Calculated properties

## FeCu (#166)
GGA-PBEsol results
average DOS within approximately ±0.2 eV of the Fermi level: 0.840 states/eV per atom
mean carrier speed at the Fermi energy: 3.840 10⁵ m/s
spin polarization P close to the Fermi level: -47.30 %
largest single-site spin moment (m_max): 2.455 μB
experimental value: Fe0.5Cu0.5 (alloy, Fm-3m): ordered moment 2.35 μB (for Fe, low-temperature saturation magnetization)

## TiGe2, film, in (010) orientation,, thickness ≈ 11 Å
GGA-PBE results
average DOS within approximately ±0.2 eV of the Fermi level: 0.533 states/eV per atom